First-principles data

## kagome iron monogermanide, uniaxially strained by +3% along [0001]
DFT (LDA) results
net magnetic moment μ: 0.68 μB per atom
lab value: unstrained FeGe (B20, P213): saturation moment per atom = 0.5 μB (bulk, field-saturated helimagnet)

## Ni3In (P6_3/mmc), biaxial ε∥ = +3%, (0001) plane
DFT (r2SCAN) results
net magnetic moment μ: 0.20 μB per atom

## lithium iron dioxide (LiFeO2) (I4_1/amd), ↑↑↓↓ spin order
hybrid DFT (HSE06) results
net magnetic moment μ: 0.00 μB per atom

## UCu2Si2 (P4/nmm)
AM05 results
net magnetic moment μ: 0.43 μB per atom
lab value: UCu2Si2 (I4/mmm): saturation moment per atom = 0.35 μB (single crystal, 2 K, magnetisation)

## Pu4LuCo3 (I4/mcm)
DFT (PBEsol) results
remark: doubtful
net magnetic moment μ: 2.47 μB per atom

## Pb2FeNbO6 (Fm-3m), uniaxially strained by +1.6% along [110]
DFT (PBEsol) results
remark: not the ground state
net magnetic moment μ: 0.48 μB per atom

## TiFe2In (P4/mmm)
DFT (r2SCAN) results
remark: doubtful: it relaxed to a cell whose proportions differ from the given one's by over 8%
net magnetic moment μ: 0.90 μB per atom

## Co2Pd2GeSi (P4mm)
DFT (PBEsol) results
net magnetic moment μ: 0.23 μB per atom

## CoBi2O6 (P-31m)
LAK results
net magnetic moment μ: 0.34 μB per atom

## Fe2CoAlC (P4/mmm)
hybrid DFT (HSE06) results
net magnetic moment μ: 1.19 μB per atom

## Ti3VRu2Si4 (Amm2), ε = +3% along [010], all other strain components zero
DFT (r2SCAN) results
net magnetic moment μ: 0.12 μB per atom

## VCuTe2 (P21/m)
hybrid DFT (HSE06) results
net magnetic moment μ: 0.50 μB per atom

## Mn4CoCu7Al4 (P-43m)
DFT (PBEsol) results
net magnetic moment μ: 0.88 μB per atom

## CoPdAu2In (P3m1), ε = +2% along [0001], all other strain components zero
HISS results
net magnetic moment μ: 0.00 μB per atom

## FePd6Sb (P4/mmm), +1.5% biaxial strain in the (001) plane
DFT (LDA) results
net magnetic moment μ: 0.55 μB per atom

## CeAg3As2 (P-3m1)
rMS-RPBEl results
net magnetic moment μ: 0.16 μB per atom

## YCr2AlO6 (R3), R3 atomic arrangement with 100% mixed pairs
HSEsol results
net magnetic moment μ: 0.60 μB per atom

## Rh4Fe (R-3m)
BEEF-vdW results
net magnetic moment μ: 0.55 μB per atom

## ScMnCl5 (C2/c), +−+− spin arrangement
LDA+U results
remark: doubtful: it relaxed to a cell whose proportions differ from the given one's by over 8%
net magnetic moment μ: 0.00 μB per atom

## LiFeBr2I2 (C2), +1.5% biaxial strain in the (001) plane, other dimensions held
DFT (r2SCAN) results
net magnetic moment μ: 0.00 μB per atom

## α-iron sesquioxide (R-3c), pressure: 10 GPa
HSE12s results
remark: doubtful: the result may owe much to the strain of another method's geometry
net magnetic moment μ: 0.40 μB per atom
lab value: Fe2O3 (α (hematite), R-3c) at ambient pressure: saturation moment per atom = 0.002 μB (in a saturating field, along perpendicular to [111], weak ferromagnetic moment of canted antiferromagnet)

## LiCrS2 (C2/m), pressure: 1.5 GPa
AM05 results
net magnetic moment μ: 0.00 μB per atom

## FeCo3Pt (P2_1/m)
hybrid DFT (HSE06) results
net magnetic moment μ: 1.92 μB per atom

## Co4Au5 (I4/mmm), ferromagnetic configuration
LDA (VWN) results
net magnetic moment μ: 0.79 μB per atom

## FeCo2Pt5 (Cm)
DFT (PBEsol) results
net magnetic moment μ: 1.05 μB per atom

## CoNiO3 (R-3)
hybrid DFT (HSE06) results
net magnetic moment μ: 0.20 μB per atom

## Sr2NiO3Cl (P4/nmm)
DFT (r2SCAN) results
net magnetic moment μ: 0.14 μB per atom

## MnCu3Zn4 (P4/mmm)
DFT (LDA) results
net magnetic moment μ: 0.32 μB per atom

## CoNi4Cu2 (C2/m)
DFT (PBEsol) results
net magnetic moment μ: 0.52 μB per atom

## Ni5LiP (P4/mmm), ε = +4.5% along [110], all other strain components zero
hybrid DFT (HSE06) results
remark: doubtful: the cell isn't fully relaxed
net magnetic moment μ: 0.16 μB per atom

## Mn8N (Fm-3m)
PBEsol+SOC results
remark: doubtful
net magnetic moment μ: 0.04 μB per atom

## Y2IrCo (P4/mmm)
revTPSS results
net magnetic moment μ: 0.15 μB per atom